Er(SO4)(OH) (P21/c): calculated and measured properties

Volume. Calculations give 10.77 Å³/atom with r²SCAN. Experiment gives 10.92 Å³/atom (90 K, diffraction).